PBE predicts that RbPSe6 (Pca21) has an a-axis lattice constant of 12.437 Å and a lattice constant b of 7.069 Å. In experiments on it, a = 11.776, b = 6.858, c = 11.46 Å (293 K, diffraction, on the paper's own axes).
PBE+D3 gives trirutile magnesium tantalate a formation energy of -2.90 eV per atom.